We ran PBEsol on Fe₂PdPtTe₈ (C2/m) (+1% biaxial strain in the (001) plane) (remark: doubtful) and found that its shortest distance from Te to its first shell of neighbours is 2.544 Å.
When Ga2TeSe (P-6m2) is calculated with rev-vdW-DF2 (remark: doubtful: the gap is so narrow that the bands may be crossed or inverted), the calculated band gap is 0.0 eV. As measured, GaTe0.5Se0.5 (alloy, monoclinic, C2/m) has a band gap of 1.8 eV (nanostructure, photoluminescence).
When FMgPPb (P4/nmm) is calculated with LDA (VWN), the calculated smallest direct gap is 0.825 eV.
We ran r2SCAN+D3(BJ) on MoNbSe₆W (Cm) and found that its lattice constant a is 12.89 Å, its lattice constant b is 3.363 Å, its lattice constant c is 10.07 Å, its density is 7.498 g/cm³, its mean distance to the nearest neighbour is 2.534 Å and its β of the conventional cell is 120.8 °.
We ran r²SCAN on NiO₃V (R-3) and found that its density is 5.428 g/cm³, its mean distance to the nearest neighbour is 1.883 Å, its lattice constant a is 4.940 Å, its lattice constant c is 13.69 Å and its mean distance from the V site to its 6 nearest neighbours is 1.955 Å.
We ran MS-B86bl on AlCoNbNi (P-43m) (remark: doubtful: it includes the strain energy of another functional's geometry) and found that its energy of formation is -0.5 eV/atom.
We ran SCAN on LiMgNaSe₄Zr (P2/m) (-1% uniaxial strain along [100]) and found that its hole mass (harmonic mean over directions) is 0.477 m_e.
When AlMnNb (P6₃/mmc) (spins alternating (0001) planes) is calculated with PBEsol, the density of states within about 0.4 eV of the Fermi level is 1.411 states/eV per atom, the largest spin moment on one atom is 0.694 μB and the energy relative to the ferromagnetic start is 307.9 meV per Mn atom.
When ordered AlAs₀.₇₅Sb₀.₂₅ (R3m) (+2% uniaxial strain along [0001]) is calculated with HSEsol, the calculated band gap is 1.1 eV.
We ran RPA@r2SCAN on AuSi (P6₃/mmc) and found that its energy of formation is 0.3 eV/atom.
When Ag₂CdSe₂SiTe₂ (Cm) is calculated with PBEsol (remark: doubtful: the gap is so narrow that the bands may be inverted), the hole mass (harmonic mean over directions) is 0.170 m_e.
We ran SevenNet-l3i5 (machine-learned potential) on Ba2SrI6 (P-62m) and found that its elastic constant C44 is 11.58 GPa, its Poisson's ratio (Hill average) is 0.374, its longitudinal speed of sound in a polycrystal is 2.506 km/s, its transverse speed of sound in a polycrystal is 1.124 km/s and its elastic Debye temperature is 108.9 K.
We ran r2SCAN+D3(BJ) on Mo₂SSe₇Ti₂ (P3m1) and found that its lattice constant a is 3.367 Å, its lattice constant c is 25.51 Å, its density is 5.784 g/cm³ and its mean distance to the nearest neighbour is 2.522 Å.
When CdMgPb₂S₆Sn₂ (C2) is calculated with PBEsol (remark: doubtful: the gap is so narrow that the bands may be inverted), the hole mass (harmonic mean over directions) is 0.217 m_e.
We ran PBEsol on MnSb₃Zr₅ (P6₃/mcm) (spins ferromagnetic) and found that its net moment is 0.1 μB/atom.
When TaNb3N4 (Cm) is calculated with revTPSS, the hole mass (harmonic mean over directions) is 0.172 m_e.
We ran DD-RSH-CAM on Bi2Si3O9 (P63/m) (at 4 GPa) and found that its calculated smallest direct gap is 6.348 eV.
We ran PBEsol on CoCu4In3 (P3m1) and found that its volume is 16 Å³/atom.
We ran HSE06 on Ba4SbTe2F (I4/mmm) and found that its calculated smallest direct gap is 1.151 eV.
We ran PBEsol on AsP₃S₈Se₈Tl₄ (C2) (on the lattice of In4AsP3S8Se8) and found that its mean electron mass is 0.16 m_e.
When Al₄CaCo₄N₈Sr (P1) is calculated with SevenNet-0 (machine-learned potential), the shear modulus (Hill average) is 39.16 GPa, the Young's modulus (Hill average) is 105.4 GPa, the Poisson's ratio (Hill average) is 0.346, the longitudinal speed of sound in a polycrystal is 5.937 km/s, the transverse speed of sound in a polycrystal is 2.884 km/s and the elastic Debye temperature is 428.3 K.
We ran HSE06 on Pd₄Pt₃ (R3) and found that its lowest optical phonon at the zone centre (negative if imaginary) is 93.00 cm⁻¹.
We ran HSE06 on SiS2 (C2/c) and found that its volume is 22 Å³/atom. Measurements on SiS2 (I-42d) find a volume of 21.34 Å³/atom (diffraction).
When Zr3NbC2N2 (R-3m) is calculated with r²SCAN, the density of states within about 0.2 eV of the Fermi level is 0.299 states/eV per atom.
We ran MACE-MPA-0 (machine-learned potential) on In₂MgTe₄ (Ama2) and found that its lowest optical phonon at the zone centre (negative if imaginary) is 28.20 cm⁻¹.
When Co₂GaMg₂ (Immm) (on the lattice of Mg2Pd2Ga) is calculated with TM, the density of states within about 0.2 eV of the Fermi level is 0.743 states/eV per atom, the spin polarisation near the Fermi level is -41.73 % and the largest spin moment on one atom is 0.980 μB.
We ran optB88-vdW on Cu₃Mo (Pmmn) (remark: doubtful: it includes the strain energy of another functional's geometry) and found that its energy of formation is 0.3 eV/atom.
When ClHg₂N (P6₃/mmc) is calculated with PET-MAD-S 1.6 (machine-learned potential), the volume is 26 Å³/atom.
When Mg3MnN2O (P4/mmm) is calculated with PBEsol, the elastic constant C13 is 68.92 GPa, the elastic constant C33 is 308.5 GPa, the elastic constant C44 is 95.49 GPa, the largest spin moment on one atom is 2.365 μB, the Poisson's ratio (Hill average) is 0.204 and the longitudinal speed of sound in a polycrystal is 8.194 km/s.
When ScNi2 (Fd-3m) is calculated with AM05, the density of states within about 0.2 eV of the Fermi level is 0.720 states/eV per atom.
When HfLu₃N₄Sc (Cm) is calculated with r²SCAN, the volume is 14 Å³/atom.
We ran PBEsol on AlCLi (P6₃/mmc) (remark: doubtful) and found that its hole mass (harmonic mean over directions) is 0.651 m_e.